First-principles data

Q: What does MACE-MPA-0 (machine-learned potential) give for Ca2TaSnO6 (P4/mmm)?
A: The E_form is -2.55 eV per atom.

Task: estimate the PBEsol result for baddeleyite-type hafnia (+2.4% equibiaxial strain in (001)).
Answer: average electron effective mass 1.35 m₀

Q: What does PET-OMat-S (machine-learned potential) give for NiNb₂Ti₅Si₈ (Pm)?
A: The lowest zone-centre optic mode frequency (negative when imaginary) is 57.71 cm^-1.

Task: estimate the PBE+D3(BJ) result for CdPb3O4 (P4mm) (on the lattice of CdSn3O4).
Answer: theoretical E_g 0.93 eV

Task: estimate the PET-MAD-S 1.6 (machine-learned potential) result for ordered W₀.₅Mo₀.₅P₁.₅Sb₀.₅ (Cm).
Answer: Hill-averaged shear modulus G_H 110.8 GPa, E_Hill 266.5 GPa, Poisson's ratio (Voigt–Reuss–Hill average) 0.203, polycrystalline longitudinal elastic wave velocity v_l 5.978 km/s, transverse elastic wave velocity in the polycrystal 3.651 km/s and Debye temperature Θ_D from the average sound velocity 471.9 K

Experiment gives SrSnO3 (Pnma) a volume of 13.13 Å³/atom (diffraction).
Task: estimate the PBE result for cubic perovskite strontium stannate.
Answer: average volume per atom 13.9 A^3/atom

Task: estimate the PBEsol result for MgCd2S3 (Imm2).
Answer: volumetric mass density 3.983 g/cc, nearest-neighbor distance averaged over all atoms 2.470 Å, length of lattice vector a 4.090 Å, b 12.24 Å, lattice constant c 5.753 Å and mean distance between the sulfur site and the 4 closest atoms 2.499 Å

In experiments on unstrained Ti3Al (P63/mmc), the band gap is 0 eV (metallic, no gap).
Q: What does LDA give for trititanium aluminide (Ti₃Al) (P6₃/mmc) (shear strain of +2.4% between the [0001] and [11̄00] directions)?
A: The theoretical E_g is 0.00 eV.